LAK predicts that SnSiO4 in P2, #3 (-1.5% [010] uniaxial strain) (remark: doubtful) has a hole effective mass (harmonic mean over directions) of 6.830 m_0.
PBEsol predicts that cubic BaZrO3 (+1.2% [111] uniaxial strain) (remark: without LO-TO splitting) has a highest phonon wavenumber at q = 0 (without LO–TO splitting) of 499 cm^-1. In the lab, unstrained BaZrO3 (cubic perovskite, Pm-3m) shows a highest zone-centre phonon of 516 cm⁻¹ (single crystal, infrared reflectivity with Kramers-Kronig analysis).